With SevenNet-l3i5 (machine-learned potential), we obtain for MnFe2Pt4Ni5 [Pmm2] (-1% biaxial strain in the (100) plane) a volume of 12.7 Å³ per atom.
With PET-OMat-S (machine-learned potential), we obtain for InGa₂Al₂P₅ (indium gallium aluminum phosphide) [R3m] a ΔH_f of -0.45 eV per atom.
With PBEsol, we obtain for Ta₂SiGe [Pmm2] (+1.5% uniaxial strain along [010], other dimensions held) a minimum optical phonon frequency ω_min at the Γ point (imaginary modes negative) of 123.2 cm^-1.
Calculations on Fe4Co3Pt [P4/mmm] with PET-OMat-S (machine-learned potential) yield a volume of 12.2 Å³ per atom.
With PBEsol, we obtain for the Fe-Ir-Pd compound FeIrPd₂ [Fm3̄m] a theoretical density of 13.54 g cm⁻³, a mean NN distance of 2.638 angstrom, a unit cell dimension a of 6.092 angstrom and an average distance from the Ir site to its 8 nearest neighbors of 2.638 angstrom.
With PBEsol, we obtain for Co₂NiSi₆ (cobalt nickel silicide) [C2/m] (Immm order) a unit cell dimension a of 6.523 angstrom, a unit cell dimension b of 11.28 angstrom, a c of 3.769 angstrom, a theoretical density of 5.059 g cm⁻³ and a mean NN distance of 2.297 angstrom.
With r2SCAN, we obtain for Ni₃TeO₆ [R3] (-1% biaxial strain in the (0001) plane) a volume of 10.2 Å³ per atom. In the lab, unstrained Ni3TeO6 (R3) shows a volume of 10.34 Å³/atom (diffraction).
With PBE, we obtain for MgV₂O₆ (magnesium vanadium oxide) [C2/m] (at 2.5 GPa) a d_max from V to its first coordination shell of 2.140 angstrom and a relative volume variation of -5.970 %.
Calculations on GeF₂ [Pnma] (+3% biaxial strain in the (010) plane, other dimensions held) with PBE0@PBE yield a theoretical smallest direct gap of 6.342 eV.
Calculations on simple cubic As with LDA yield a volume of 19.1 Å³ per atom. In experiments on As (R-3m), the volume is 21.52 Å³/atom (299 K, diffraction).
With PBE, we obtain for an ultrathin sheet of Ge₂SSe (-1.2% biaxial strain in its plane) a theoretical bandgap energy of 1.11 eV.
Calculations on the Cr-Fe-Bi compound CrFeBi₂ [P3̄m1] with optB88-vdW yield a net magnetization of 1.08 μB/atom.
With PBEsol, we obtain for ZrSi2N4 [R3m] (+3.6% biaxial strain in the (0001) plane) a strain-induced change in total energy of 23.91 meV per atom and an average in-plane stress (tensile positive) of 9.552 GPa.
Calculations on Hf₄WSi₅ (hafnium tungsten silicide) [R3̄m] (at 6 GPa) with r2SCAN yield a theoretical bandgap energy of 0.00 eV.
Calculations on Zr₃Fe₂Sb₃P [P6₃/mcm] with PBE yield a theoretical k-mesh bandgap (can be wider than the actual bandgap, values under 0.1 eV given as 0) of 0.00 eV.
Calculations on MnFe5 [P2/m] (+1% biaxial strain in the (010) plane, other dimensions held) with PET-OMat-S (machine-learned potential) yield a strain-induced change in total energy of 2.547 meV per atom and an average in-plane stress (tensile positive) of 3.562 GPa.
Calculations on MgCdZn₂S₄ (magnesium cadmium zinc sulfide) [P3m1] (+1.5% uniaxial strain along [0001]) with PBE0@PBE yield a theoretical bandgap energy of 3.41 eV.
With PBE, we obtain for the Sn-Al compound Sn₂Al [I4/mmm] (-1.5% uniaxial strain along [110]) a unit cell dimension a of 3.423 angstrom, a c of 12.59 angstrom, a theoretical density of 5.961 g cm⁻³, a mean NN distance of 3.026 angstrom, a minimum distance from Sn to its nearest neighbors of 3.026 angstrom and a d_max from Sn to its first coordination shell of 3.114 angstrom.
Calculations on TaNb₂VO₁₀ (tantalum niobium vanadium oxide) [Pm] (-2.25% biaxial strain in the (001) plane) with PBE yield a theoretical smallest direct gap of 1.808 eV.
Calculations on PbSi5C3Ge3 [P3m1] with PET-OMAD-S (machine-learned potential) yield a ΔH_f of 0.45 eV per atom.
With PET-OMat-S+D3(BJ) (machine-learned potential), we obtain for In5PAs4 [I-4m2] a volume of 28.0 Å³ per atom.
Calculations on B2 TiPd [Pm-3m] with AM05 yield a ΔH_f of -0.46 eV per atom.
With r2SCAN, we obtain for SrCd [Pm-3m] a volume of 33.0 Å³ per atom. As measured, it has a volume of 32.07 Å³/atom (diffraction).
With r2SCAN, we obtain for delta′-NbN a volume of 10.7 Å³ per atom. Experiment gives it a volume of 10.55 Å³/atom (diffraction).
Calculations on BeBr2 [Ibam] (+3% uniaxial strain along [001]) with PBEsol+D3(BJ) yield a theoretical smallest direct gap of 5.241 eV.
Calculations on In₈Se₅S₃ [P3m1] with r²SCAN+D3(BJ) yield a theoretical smallest direct gap of 0.961 eV.
Calculations on BaB₂ZrO₆ [R3̄] (-1% biaxial strain in the (0001) plane) with PET-OMAD-S+D3(BJ) (machine-learned potential) yield a volume of 12.7 Å³ per atom. Experiment gives unstrained BaB2ZrO6 (R3c) a volume of 13.07 Å³/atom (diffraction).
With PW91, we obtain for the Cd-Ag compound CdAg₃ [I4/mmm] a volume of 18.2 Å³ per atom.
Calculations on Hf₃W₂N₅ (hafnium tungsten nitride) [R3̄m] with MACE-MPA-0 (machine-learned potential) yield a C44 of 139.5 GPa, a ν_VRH of 0.349, an aggregate compressional wave velocity V_P of 5.320 km/s, a polycrystalline transverse sound velocity of 2.561 km/s and an elastic Debye temperature θ_D of 383.6 K.
Calculations on CdLiBi [P4/nmm] (on the lattice of MgLiBi) with PBEsol yield a density of states within about 0.2 eV of the Fermi energy of 0.289 states/eV per atom.
With LDA, we obtain for SnGe3 [R3m] a density of states within about 0.2 eV of the Fermi energy of 0.042 states/eV per atom.
With PBEsol, we obtain for coesite (SiO₂) (-1.5% biaxial strain in the (001) plane) a volume of 11.3 Å³ per atom. Experimentally, unstrained SiO2 (C2/c) has a volume of 11.39 Å³/atom (diffraction).